DFT results

* ZrWC2 (P-6m2), +2% biaxial strain in the (0001) plane: revPBE N(E) within ~0.2 eV of E$_F$ 0.663 states/eV per atom, average band velocity magnitude at E$_F$ 2.849 10⁵ m/s, strain-induced change in total energy 15.85 meV/atom, average in-plane stress (tensile positive) 10.55 GPa
* Ti$_5$C$_3$Si$_2$ (C2/m), under 3 GPa pressure: r2SCAN N(E) within ~0.2 eV of E$_F$ 0.295 states/eV per atom
* CSi$_7$ (Cm), +0.75% (001) biaxial strain: PBEsol N(E) within ~0.2 eV of E$_F$ 0.071 states/eV per atom, strain-induced change in total energy 1.254 meV/atom, average in-plane stress (tensile positive) 1.532 GPa
* W$_3$Nb$_2$C$_2$N$_3$ (P$\bar{6}$m2), -2% (0001) biaxial strain: PBE N(E) within ~0.2 eV of E$_F$ 0.298 states/eV per atom, strain-induced change in total energy 20.40 meV/atom, average in-plane stress (tensile positive) -15.60 GPa
* zirconium molybdenum silicide ZrMoSi (P$\bar{6}$2m), under 3 GPa pressure: PBEsol N(E) within ~0.2 eV of E$_F$ 1.042 states/eV per atom
* hcp Ir (P6$_3$/mmc): r2SCAN N(E) within ~0.2 eV of E$_F$ 1.156 states/eV per atom
* CrInCN (P4/mmm), lattice fixed to that of InTiCN: rSCAN N(E) within ~0.2 eV of E$_F$ 0.399 states/eV per atom, average band velocity magnitude at E$_F$ 4.436 10⁵ m/s, spin polarisation of the electronic states near the Fermi level 60.97 %, largest on-site spin moment 3.013 Bohr magnetons
* manganese telluride MnTe (Fm$\bar{3}$m): PBEsol (remark: not the ground state) N(E) within ~0.2 eV of E$_F$ 0.729 states/eV per atom, average band velocity magnitude at E$_F$ 5.219 10⁵ m/s, spin polarisation of the electronic states near the Fermi level -36.70 %, largest on-site spin moment 3.935 Bohr magnetons; vs experimental value: MnTe (P63/mmc): ordered moment = 4.35 μB (single crystal, for Mn, single-crystal neutron diffraction at 90 K)
* lutetium iron telluride LuFeTe$_3$ (Pm$\bar{3}$m), lattice fixed to that of LaFeTe$_3$: LDA N(E) within ~0.2 eV of E$_F$ 1.377 states/eV per atom, spin polarisation of the electronic states near the Fermi level -43.90 %, largest on-site spin moment 1.710 Bohr magnetons
* intermetallic AgCuCd (Imma), -1.5% strain applied along the [001] axis: PBEsol N(E) within ~0.2 eV of E$_F$ 0.341 states/eV per atom, strain-induced change in total energy 0.547 meV/atom, longitudinal stress in uniaxial tension (+) or compression (−) -0.656 GPa
* intermetallic RuNiAl$_2$ (P4/mmm), -0.5% strain applied along the [100] axis: PBE N(E) within ~0.2 eV of E$_F$ 0.344 states/eV per atom, average band velocity magnitude at E$_F$ 5.340 10⁵ m/s
* In$_4$NPAs$_2$ (R3m): PBEsol N(E) within ~0.2 eV of E$_F$ 0.094 states/eV per atom
* zirconium platinum selenide ZrPt$_2$Se$_6$ (P$\bar{3}$m1), +2.4% (0001) biaxial strain: vdW-DF N(E) within ~0.2 eV of E$_F$ 0.168 states/eV per atom
* zirconium titanium vanadium silicide ZrTi$_2$VSi$_4$ (Pmmm), under 12 GPa pressure: LDA N(E) within ~0.2 eV of E$_F$ 0.561 states/eV per atom
* RuO2 (P42/mnm), at 1.5 GPa: PBE N(E) within ~0.2 eV of E$_F$ 0.590 states/eV per atom, unscreened plasma energy averaged over polarisation directions 3.493 eV, unscreened plasma energy in the basal plane 3.484 eV, c-axis Drude plasma frequency 3.511 eV, mean ρ$_0$ × λ over crystal directions 12.14 10⁻¹⁶ Ω m², in-plane ρλ product 12.46 10⁻¹⁶ Ω m²; vs experimental value: RuO2 (P42/mnm) at ambient pressure: plasma energy = 5.22 eV (Drude term of Drude-Lorentz fit, bulk), plasma energy = 3.16 eV (in the basal plane, reflectivity)
* intermetallic HfZrW$_4$ (F$\bar{4}$3m): PBEsol N(E) within ~0.2 eV of E$_F$ 0.430 states/eV per atom
* SnCdSe$_2$Te (R3m): vdW-DF-cx N(E) within ~0.2 eV of E$_F$ 0.457 states/eV per atom
* Cu3Au-type Au$_3$Pd: PBE (remark: doubtful) N(E) within ~0.2 eV of E$_F$ 0.316 states/eV per atom
* intermetallic TiTa (P4/mmm): PBE N(E) within ~0.2 eV of E$_F$ 1.594 states/eV per atom, average band velocity magnitude at E$_F$ 3.412 10⁵ m/s
* zirconium titanium nitride ZrTiN$_2$ (P4/mmm), +1.5% (100) biaxial strain: PBE N(E) within ~0.2 eV of E$_F$ 0.442 states/eV per atom, average band velocity magnitude at E$_F$ 6.924 10⁵ m/s, strain-induced change in total energy 7.593 meV/atom, average in-plane stress (tensile positive) 7.378 GPa
* hafnium niobium silicide HfNbSi$_4$ (Amm2): PBE N(E) within ~0.2 eV of E$_F$ 0.441 states/eV per atom
* intermetallic Ag$_5$CuSn$_2$ (Pmm2), -1.5% strain applied along the [100] axis: PW91 N(E) within ~0.2 eV of E$_F$ 0.282 states/eV per atom
* lanthanum boride LaB$_6$ (Pm$\bar{3}$m), +1.5% strain applied along the [001] axis: SCAN N(E) within ~0.2 eV of E$_F$ 0.126 states/eV per atom, strain-induced change in total energy 3.332 meV/atom, longitudinal stress in uniaxial tension (+) or compression (−) 7.138 GPa
* MoTaS$_3$Se (P3m1), +2% (0001) biaxial strain: PBE+D3(BJ) N(E) within ~0.2 eV of E$_F$ 0.423 states/eV per atom, strain-induced change in total energy 11.03 meV/atom, average in-plane stress (tensile positive) 4.762 GPa
* Ti4AlGeC2 (P-6m2), +1.2% biaxial strain in the (0001) plane: PBE N(E) within ~0.2 eV of E$_F$ 0.391 states/eV per atom, strain-induced change in total energy 3.880 meV/atom, average in-plane stress (tensile positive) 3.821 GPa
* NbTaAsP (Imm2): PBE N(E) within ~0.2 eV of E$_F$ 0.173 states/eV per atom
* CuYOTe (P3m1): PBEsol N(E) within ~0.2 eV of E$_F$ 0.212 states/eV per atom, average band velocity magnitude at E$_F$ 3.152 10⁵ m/s
* delta-WC, -0.5% (0001) biaxial strain: PBEsol N(E) within ~0.2 eV of E$_F$ 0.141 states/eV per atom, strain-induced change in total energy 1.721 meV/atom, average in-plane stress (tensile positive) -4.675 GPa
* AuBNCl (P3m1): r2SCAN (remark: doubtful) N(E) within ~0.2 eV of E$_F$ 0.279 states/eV per atom
* lutetium yttrium nickel silicide LuYNi$_4$Si$_4$ (C2/m), -1.5% (001) biaxial strain: WC N(E) within ~0.2 eV of E$_F$ 0.584 states/eV per atom
* Zn$_2$PbSSe$_2$ (P$\bar{3}$m1): revPBE N(E) within ~0.2 eV of E$_F$ 0.053 states/eV per atom
* intermetallic Cd$_2$Au (I4/mcm): LDA N(E) within ~0.2 eV of E$_F$ 0.346 states/eV per atom